First-principles data

Calculations on 2H-SiC in P63mc (started as wurtzite) with PBE+D3(BJ) yield an atomic volume of 10 A^3/atom. As measured, it has a volume of 10.34 Å³/atom (diffraction).
With DFT (PBEsol), we obtain for a sheet of GaSbSe2Te an electronic density of states near the Fermi level (within about 0.2 eV) of 0.341 states/eV per atom.
With GFN1-xTB (tight binding), we obtain for ordered W₀.₅Mo₀.₅SSe in Cm (biaxial ε∥ = -1%, (100) plane) an atomic volume of 18 A^3/atom.
Calculations on TiPbBr₆ in R3 with PET-OMat-S+D3(BJ) (machine-learned potential) (remark: without LO-TO splitting) yield an ω_max(Γ) of 232 cm-1.